Q: What does HSE give for orthorhombic Al3 As2 Ga1 N2 [Cmm2, #35]?
A: The atomic volume is 16 Å^3/atom.

Q: What does HSE give for tetragonal intermetallic Zr₂TiRh [P4/mmm, #123]?
A: The atomic volume is 19 Å^3/atom.

Task: estimate the SevenNet-l3i5 (machine-learned potential) result for orthorhombic strontium calcium hafnium oxide (SrCaHf₂O₆) [Pmc2₁, #26].
Answer: atomic volume 13 Å^3/atom

Q: What does r²SCAN+D3(BJ) give for hafnon (hafnium silicate)?
A: The atomic volume is 11 Å^3/atom.
As measured, it has a volume of 10.73 Å³/atom (diffraction).